Computed values

compound; space group; system; theory; volume per atom [A^3/atom]; experimental value
tetragonal ordered Ga0.5Al0.5P; P-4m2; -2% biaxial strain in the (001) plane; GFN1-xTB (tight binding); 21.5; -
rocksalt ZrC; -; -; DFT-PBEsol; 12.7; volume 12.98 Å³/atom (298 K, diffraction)
tetragonal ordered Ta0.5Nb0.5C; P4/nmm; 2 + 2 superlattice; MACE-MPA-0 (machine-learned potential); 11.3; -
SnSi3; P3m1; -1% biaxial strain in the (0001) plane; LAK; 23.7; -